half-Heusler TiNiSn: calculated and measured properties

Young's modulus
- calculated, HSE06: 195 GPa
- calculated, LDA: 200 GPa
- calculated, PBEsol: 188.3 GPa
- calculated, PBE: 172.6 GPa
- calculated, LAK: 192 GPa
- calculated, r²SCAN: 194 GPa
- calculated, PET-OMAD-S (machine-learned potential): 173.9 GPa
- calculated, MACE-MPA-0+D3(BJ) (machine-learned potential): 146.5 GPa
- calculated, r2SCAN+D3: 201 GPa
- calculated, PW91: 169 GPa
- calculated, PBE0: 199 GPa
- calculated, revPBE+D3: 195 GPa
- calculated, RPBE: 164 GPa
- calculated, r2SCAN+D4: 197 GPa
- expt.: 171.6 GPa

Lattice thermal conductivity at 300 K
- calculated, Boltzmann equation in r2SCAN+rVV10: 18.6 W/(m K)
- calculated, PET-OMat-S (machine-learned potential): 14.28 W/(m K)
- calculated, PBEsol: 17.01 W/(m K)
- calculated, Boltzmann equation in r2SCAN: 17.69 W/(m K)
- calculated, Boltzmann equation in the hybrid HSE06, by the Boltzmann equation in HSE06: 17.89 W/(m K)
- calculated, r²SCAN: 18 W/(m K)
- expt.: 9 W/(m K) (thermal conductivity, half-Heusler, polycrystal, 298 K, approximate, total)

Highest zone-center phonon (calculated without LO-TO splitting)
- calculated, r²SCAN: 252 cm⁻¹
- calculated, SevenNet-0+D3(BJ) (machine-learned potential): 205.1 cm⁻¹
- calculated, LDA: 264 cm⁻¹
- calculated, PBEsol: 254.2 cm⁻¹
- calculated, PBE: 226.8 cm⁻¹
- calculated, PET-OMAD-S (machine-learned potential): 251.7 cm⁻¹
- calculated, PET-OMat-S+D3(BJ) (machine-learned potential): 259.8 cm⁻¹
- calculated, PW91: 243.5 cm⁻¹
- calculated, SCAN: 264.5 cm⁻¹
- calculated, rev-vdW-DF2: 242 cm⁻¹
- expt.: 255 cm⁻¹ (Raman spectroscopy)

Volume
- calculated, MACE-MPA-0+D3(BJ) (machine-learned potential): 16.95 Å³/atom
- calculated, r2SCANh: 16.98 Å³/atom
- calculated, rev-vdW-DF2: 17.23 Å³/atom
- calculated, LDA: 16.29 Å³/atom
- calculated, MACE-MPA-0 (a learned potential that was trained on PBE), at its own relaxed structure and not DFT's: 17.54 Å³/atom
- calculated, HSE06: 16.97 Å³/atom
- calculated, r2SCAN, at 300 K with vibrations: 17.32 Å³/atom
- calculated, PBEsol: 16.84 Å³/atom
- calculated, PBE: 17.56 Å³/atom
- calculated, PBE0: 16.95 Å³/atom
- calculated, BEEF-vdW: 17.77 Å³/atom
- calculated, OFR2: 16.94 Å³/atom
- calculated, r²SCAN: 17.16 Å³/atom
- calculated, SevenNet-0 (machine-learned potential): 17.53 Å³/atom
- expt.: 17.47 Å³/atom (diffraction)
- expt.: 17.44 Å³/atom (diffraction)

Lattice constant a
- calculated, r²SCAN: 5.906 Å
- calculated, revPBE: 5.986 Å
- calculated, rVV10: 5.977 Å
- calculated, PBEsol: 5.869 Å
- calculated, r2SCAN0: 5.859 Å
- calculated, HSE06: 5.884 Å
- calculated, HSEsol: 5.832 Å
- calculated, B3LYP: 5.954 Å
- calculated, HSE06+D3: 5.797 Å
- calculated, LDA: 5.811 Å
- calculated, RPBE: 6 Å
- calculated, PBE0: 5.881 Å
- calculated, AM05: 5.863 Å
- calculated, OFR2: 5.88 Å
- expt.: 5.931 Å (half-Heusler, synchrotron powder XRD)
- expt.: 5.941 Å (quoted from Jeitschko)
- expt.: 5.937 Å (diffraction)

Density
- calculated, r²SCAN: 7.27 g/cm³
- calculated, PBEsol: 7.402 g/cm³
- calculated, PBE: 7.108 g/cm³
- calculated, HSE06: 7.35 g/cm³
- calculated, r2SCAN+rVV10: 7.33 g/cm³
- expt.: 7.14 g/cm³ (AgAsMg type, powder, X-ray density)